formula & space group & method & incompressibility [GPa] & experiment \\
\hline
ScZrSn intermetallic & #194 & r²SCAN & 90 & - \\
CdAsP & #24 & r²SCAN & 48 & - \\
Nd$_{4}$Mg$_{3}$Co$_{2}$ intermetallic & #10 & r²SCAN & 41 & - \\
ordered Mg$_{0.2}$Zn$_{0.8}$O & #36 & r²SCAN & 144 & - \\
columbite-type zinc metavanadate & - & r2SCAN+U & 162 & ZnV2O6 (monoclinic ambient phase, C2/m): bulk modulus 129 GPa (300 K, high-pressure synchrotron powder XRD) \\
Y$_{2}$Sc$_{2}$O (yttrium scandium oxide) & #123 & r²SCAN & 69 & - \\
CaMg2Sb2 & P-3m1 & r²SCAN & 43 & - \\
CoNiPt$_{2}$ intermetallic & #123 & r²SCAN & 226 & - \\
Er$_{2}$Ir$_{3}$Sn$_{5}$ intermetallic & #36 & r²SCAN & 126 & - \\
Sr2Au & Pnnm & r²SCAN & 23 & - \\
orthoferrite TmFeO$_{3}$ & - & r²SCAN & 199 & - \\
LaCrOSe$_{2}$ & #62 & r²SCAN & 83 & - \\
Ba2GdWO6 & Fm-3m & r²SCAN & 150 & - \\
Hf$_{3}$Si (hafnium silicide) & #86 & r²SCAN & 133 & - \\
GdCrTeO6 & P-31c & r2SCAN+U & 158 & - \\
Sr$_{2}$CaRh intermetallic & #62 & r2SCAN+rVV10 & 27 & - \\